Calculations on Sc2RuNi in Fm-3m with vdW-DF2 yield an average DOS within approximately ±0.2 eV of the Fermi level of 0.462 states/eV per atom and a mean magnitude of the group velocity on the Fermi surface of 4.211 10⁵ m/s.

Calculations on BBaNPd in P4/nmm with HSE (remark: doubtful: it includes the strain energy of another functional's geometry) yield a formation energy per atom of -0.86 eV atom⁻¹.

Calculations on Cu3Ni4Zn in I4/mmm with GGA-PBEsol yield a formation energy per atom of -0.03 eV atom⁻¹.

Calculations on AlIrSrTi in F-43m with HSE (remark: doubtful) yield an electron effective mass of 1.00 m_e.

Calculations on ordered Mg0.5Zn0.5GaAlO4 in Imm2 ((001) biaxial strain, ε∥ = -1.5%, ε⊥ = 0) with G0W0+BSE yield a reflectivity R(λ = 589 nm) of 8.846 % and a real part of the complex refractive index at 589 nm of 1.847.

Calculations on U3O8 (triuranium octaoxide) in P-62m (starting from the Amm2 structure) with OFR2 yield a magnetic moment per atom of 0.18 Bohr magnetons per atom.

Calculations on CrPt14V in Imm2 with r²SCAN yield a volume of 15.2 Å^3/atom.

Calculations on Ba3SeSi in Imma with GGA-PBEsol yield a formation energy per atom of -0.88 eV atom⁻¹.

With LDA, we obtain for fcc gold an average DOS within approximately ±0.2 eV of the Fermi level of 0.279 states/eV per atom and a mean magnitude of the group velocity on the Fermi surface of 13.49 10⁵ m/s.

With N12, we obtain for Hg3MnSe4 in P-43m (ε_biax = +1% in the (111) plane) a magnetic moment per atom of 0.62 Bohr magnetons per atom.

Calculations on Mo3V in Cmcm with MS1 yield an average DOS within approximately ±0.2 eV of the Fermi level of 0.527 states/eV per atom.

With r²SCAN, we obtain for CdO in Fm-3m (-1% biaxial strain in the (001) plane) a calculated density of 8.263 g/cm3, an average nearest-neighbor distance of 2.329 Å, a minimum distance from O to its nearest neighbors of 2.329 Å, a distance from oxygen to the furthest atom in its first coordination sphere of 2.378 Å and an out-of-plane strain ε⊥ for the (001) orientation of 1.052 %. When unstrained CdO (rock-salt, Fm-3m) is measured, the density is 8.15 g/cm³.

With r²SCAN, we obtain for AgCl6LaRb2 in Fm-3m ((110) biaxial strain, ε∥ = +1.5%, ε⊥ = 0) an average nearest-neighbor distance of 2.928 Å, a minimum distance from Ag to its nearest neighbors of 2.721 Å and a distance from silver to the furthest atom in its first coordination sphere of 2.758 Å.

With r²SCAN, we obtain for CuV7 in I4/mmm a cell length a of 4.181 Å, a cell parameter along the c axis of 11.98 Å, a calculated density of 6.663 g/cm3 and an average nearest-neighbor distance of 2.536 Å.

With HSE, we obtain for WPSe5 in C2/c a formation energy per atom of -0.02 eV atom⁻¹.

Calculations on GeHgSe4Sr in Ama2 (3 GPa) with r²SCAN yield a distance from strontium to the furthest atom in its first coordination sphere of 3.241 Å and a ΔV/V of -7.412 %.

Calculations on CuNaSe in P63/mmc with WC yield a volume of 20.1 Å^3/atom. Measurements on CuNaSe (P4/nmm) find a volume of 19.11 Å³/atom (diffraction).

With rev-vdW-DF2, we obtain for PbF4 in C2/c (remark: doubtful: two programs disagree under rev-vdW-DF2) a volume of 12.6 Å^3/atom. In experiments on PbF4 (I4/mmm), the volume is 14.48 Å³/atom (diffraction).

Calculations on InLi8 in I4/mmm with PET-OMat-S (machine-learned potential) (remark: doubtful: it relaxed to a cell whose proportions differ from the given one's by over 8%) yield a GH of 6.61 GPa, an aggregate Young's modulus Y (VRH) of 17.62 GPa, a stiffness matrix element C11 of 38.51 GPa, a stiffness matrix element C12 of -2.12 GPa, a stiffness matrix element C13 of 15.03 GPa and a stiffness matrix element C33 of 24.99 GPa.

Calculations on cotunnite hafnia in Pnma with r²SCAN yield an energy at which optical absorption first reaches 10 per micrometre of 5.696 eV, a reflectivity R(λ = 589 nm) of 15.80 %, a real part of the complex refractive index at 589 nm of 2.319, a 589 nm extinction coefficient of 0.000, a real part of the complex refractive index at 193 nm of 3.265 and a 193 nm extinction coefficient of 0.540. In experiments on HfO2 (phase not stated), the refractive index is 1.95 (infrared).

With MACE-MPA-0+D3(BJ) (machine-learned potential), we obtain for InGaSSe in P63mc (remark: without LO-TO splitting) a highest optical phonon frequency at Γ of 286 cm^-1.

With r²SCAN, we obtain for Ge4YZr2 in Immm an average DOS within approximately ±0.2 eV of the Fermi level of 0.367 states/eV per atom.

With SG4, we obtain for Al2CdNi3 in P4/mmm a volume of 12.7 Å^3/atom.

Calculations on Pb4Se5Zn in R-3m with GFN1-xTB (tight binding) yield a volume of 25.2 Å^3/atom.

With LDA, we obtain for C10H8Cl2AgI2N2 in P-1 (ε_biax = -1.2% in the (001) plane) an average DOS within approximately ±0.4 eV of the Fermi level of 0.110 states/eV per atom.

Calculations on zinc-blende cadmium sulphide in F-43m with Stillinger-Weber (force field) yield a volume of 24.8 Å^3/atom. Measurements on it find a volume of 24.81 Å³/atom (diffraction).

With r²SCAN, we obtain for NaSbO3 (sodium antimonate) in Cmcm (uniaxial [010] strain of +2%) a calculated E_gap of 1.48 eV. Experimentally, unstrained NaSbO3 (ilmenite, R-3) has a band gap of 3.6 eV.

With LDA, we obtain for As2AuBa2Cu in P-6m2 (8 GPa) an average DOS within approximately ±0.2 eV of the Fermi level of 0.106 states/eV per atom.

Calculations on Rh2CoSb in I4/mmm with HSE yield a magnetic moment per atom of 0.63 Bohr magnetons per atom. Experiment gives it a saturation moment per atom of 0.65 μB (tetragonal D0_22 Heusler, single crystal, 2 K, magnetometry).

With MACE-MPA-0 (machine-learned potential), we obtain for BaIr2Sn5 in Immm a GH of 16.05 GPa, an aggregate Young's modulus Y (VRH) of 44.40 GPa, a Poisson's ratio νH in the Hill approximation of 0.384, a speed of sound (longitudinal, polycrystalline) of 3.043 km/s, a transverse acoustic velocity vT in polycrystalline form of 1.322 km/s and a Debye characteristic temperature from elastic data of 151.6 K.

Calculations on Ag3Pt in I4/mmm with BLYP yield an average DOS within approximately ±0.2 eV of the Fermi level of 0.291 states/eV per atom and a mean magnitude of the group velocity on the Fermi surface of 9.378 10⁵ m/s.

Calculations on ordered In2S1.5SeTe0.5 in Cm with r2SCAN+D3(BJ) yield a calculated E_gap of 0.00 eV.